Formula, Symmetry, System, Theory, Remark, Result, expt.
Ta2GaAl, C2, -, HISS, -, density of states within about 0.4 eV of the Fermi energy 0.320 states/eV per atom, -
Mg6AlGe, P4/mmm, -, OFR2, -, formation energy from the elements -0.04 eV atom⁻¹, -
LiCa2La3Co3Cu3, C2, -, PBEsol, -, bulk modulus B0 48 GPa, -
FePt4, I4/m, -, r2SCAN, -, unit-cell parameter a 6.155 Å; lattice parameter c 3.919 Å; volumetric mass density 18.71 g/cm3; mean nearest-neighbour distance 2.724 Å, -
Sc2InAlN4, R-3m, -1% uniaxial strain along [0001], PBEsol, -, theoretical bandgap 1.32 eV, -
ScInZnSe3, Cmcm, -, HSE06, -, mean atomic volume 25.2 Å^3/atom, -
Ge9Si, I-4, -, LDA, -, C33 131.9 GPa; C44 68.28 GPa; ν (Hill average) 0.201; estimated Vickers hardness (empirical correlation) 8.514 GPa; longitudinal sound velocity vl (polycrystalline) 5.357 km s⁻¹; isotropic aggregate VS 3.279 km s⁻¹, -
YAgO2, P63/mmc, at 16 GPa, SOGGA11-X, -, theoretical minimum vertical band gap 6.307 eV, -
CsLiPtF6, P312, -, r2SCAN, -, lowest zone-center optical phonon frequency (negative if imaginary) 45.91 cm-1; average high-frequency dielectric constant 2.193; zero-frequency electronic refractive index (directional average) 1.481; birefringence Δn (ne − no) -0.017, -
BaCoAsO6, P312, -, MACE-MPA-0+D3(BJ) (machine-learned potential), without LO-TO splitting, highest optical phonon frequency at Γ 575 cm-1, -
γ-titanium monoaluminide, P4/mmm, -, HSE06, -, mean atomic volume 16.0 Å^3/atom, -
CdHgZn2S4, P-42m, -, r2SCAN, without LO-TO splitting, highest optical phonon frequency at Γ 306 cm-1, -
Cs2CaBr2I2, I4/mmm, -, HISS+SOC, -, theoretical bandgap 5.24 eV, -
SnGe5Pb2, R3m, -, r2SCAN, -, formation energy from the elements 0.19 eV atom⁻¹, -
Sr2Fe2OS2Cl2, I4/mmm, +1% uniaxial strain along [001], HSE06, -, mean atomic volume 19.8 Å^3/atom, -
C38-type manganese aluminum germanide, -, at 15 GPa, PET-OMat-S (machine-learned potential), without LO-TO splitting, highest optical phonon frequency at Γ 400 cm-1, -
Ge4C, R3m, +2% biaxial strain in the (0001) plane, PET-OMat-S (machine-learned potential), without LO-TO splitting, highest optical phonon frequency at Γ 598 cm-1, -
Cs2SrCdCl6, Fm-3m, -, r2SCAN, doubtful, direction-averaged hole mass mh (harmonic mean) 1.875 m0, -
K6Cd3O, C2/m, -, HSE06, -, formation energy from the elements -0.28 eV atom⁻¹, -
WAlO4, Cmmm, -, r2SCAN, -, lowest zone-center optical phonon frequency (negative if imaginary) 160.1 cm-1, -
cubic rhenium(VI) oxide, -, at 3 GPa, PBEsol, -, mean atomic volume 13.0 Å^3/atom, ReO3 (Pm-3m) at ambient pressure: volume = 13.02 Å³/atom (diffraction)
ZnGa2SiAs2P2, Fmm2, -, RPA@r2SCAN, -, alloy formation enthalpy from the I-42m parent compounds ZnGa2SiAs4 and ZnGa2SiP4 8.904 meV/atom, -
Rb2AsAgCl6, Fm-3m, -, PBEsol, -, mean atomic volume 26.6 Å^3/atom, -
Cs2AgIrCl6, P-3m1, -, r2SCAN, without LO-TO splitting, highest optical phonon frequency at Γ 305 cm-1, -